Crystal & Space group & System & Theory & Remark & Result & measured \\
\hline
daubréelite (iron chromium sulfide) & - & - & rev-vdW-DF2 & - & volume 16.9 Å³ per atom & volume = 17.83 Å³/atom (diffraction) \\
zinc-blende ZnSe & F-43m, cubic & - & revPBE & - & lattice constant a 5.787 Å & a = 5.667 Å (cubic) \\
tetragonal bismuth oxyiodide & P4/nmm, tetragonal & - & B3LYP & it relaxed far from the starting structure & calculated band gap 2.51 eV & band gap = 1.89 eV (298 K, indirect, optical absorption) \\
TmPO4 & I41/amd & - & r²SCAN+D4 & without LO-TO splitting & top optical phonon 1075 cm⁻¹ & highest zone-centre phonon = 1061 cm⁻¹ (295 K, micro-Raman) \\
bcc iron & - & - & PBE0 & - & net moment 2.87 μB per atom & saturation moment per atom = 2.22 μB (from saturation magnetisation) \\
β-HfB$_2$O$_5$ & - & - & MS2 & - & isotropic shear modulus 148 GPa; isotropic Young's modulus 370 GPa; isotropic Poisson's ratio 0.245; elastic constant C11 419 GPa; elastic constant C12 149 GPa; elastic constant C13 112 GPa & - \\
K$_3$Ta$_2$AsSe$_{11}$ & Cc, monoclinic & - & r²SCAN+D3 & - & volume 27.6 Å³ per atom & volume = 27.78 Å³/atom (diffraction) \\
zinc-blende GaN & F-43m & - & r²SCAN+rVV10 & - & volume 11.3 Å³ per atom & GaN (P63mc): volume = 11.52 Å³/atom (diffraction) \\
BGSe & Pc, monoclinic & - & MS2 & - & energy of formation -0.92 eV per atom & - \\
BaLa2In2Se7 & Pbam & on the r2SCAN+rVV10 structure & r²SCANh & - & calculated least direct gap 1.68 eV & - \\
rock-salt ZrN & Fm-3m & - & DFT-LDA & - & bulk modulus 285 GPa & bulk modulus = 248 GPa \\
Y$_5$Sn$_3$ & P6$_3$/mcm, hexagonal & - & hybrid DFT (HSE06) & - & volume 28.5 Å³ per atom & volume = 28.03 Å³/atom (diffraction) \\
Mn$_3$Ta$_2$O$_8$ & I4$_1$/a, tetragonal & - & r²SCAN+D3 & D3 may have made this false & volume 11.8 Å³ per atom & volume = 11.81 Å³/atom (100 K, diffraction) \\
Sc$_2$Al & P6$_3$/mmc, hexagonal & - & MACE-MPA-0 (a learned potential that was trained on PBE), at its own relaxed structure and not DFT's & - & energy of formation -0.35 eV per atom & - \\
pyrochlore lanthanum hafnate & - & - & BLYP & without LO-TO splitting & top optical phonon 714 cm⁻¹ & highest zone-centre phonon = 755 cm⁻¹ (pyrochlore, powder, highest Raman-active mode, F2g, Raman spectroscopy) \\
nitinol austenite & - & - & hybrid DFT (HSE06) & - & net moment 1.00 μB per atom & - \\
GdFeO3-type YTiO$_3$ & - & - & r²SCANh & - & calculated least direct gap 1.48 eV & band gap = 1.0 eV (Mott gap, approximate) \\
FeB-type titanium monosilicide & Pnma, orthorhombic & - & LAK & - & lattice constant a 6.552 Å; lattice constant b 3.639 Å; lattice constant c 5.020 Å & a = 6.55, b = 3.64, c = 4.99 Å (published cell of synthetic TiSi, on the paper's own axes) \\
alpha-germanium selenide & - & - & DFT (PBEsol) & - & energy of formation -0.23 eV per atom & formation enthalpy = -0.26066 eV/atom (298.15 K) \\
rock-salt europium telluride & - & - & vdW-DF2 & - & net moment 3.50 μB per atom & - \\
Ba$_3$NiSb$_2$O$_9$ & P6$_3$mc, hexagonal & - & RPBE & - & spin moment of Ni 1.49 μB & - \\
B2 Ce1 Co3 & P6/mmm & - & revTPSS & - & lattice constant a 4.980 Å; lattice constant c 2.987 Å & a = 5.057 Å (298 K) \\
1T-titanium disulfide & - & - & r²SCAN+D3 & - & energy of formation -1.50 eV per atom & formation enthalpy = -400.8 kJ/mol (298.15 K) \\
RbAg$_2$SbS$_4$ & P3$_2$21, trigonal & - & DFT (PBE) & - & energy of formation -0.39 eV per atom & - \\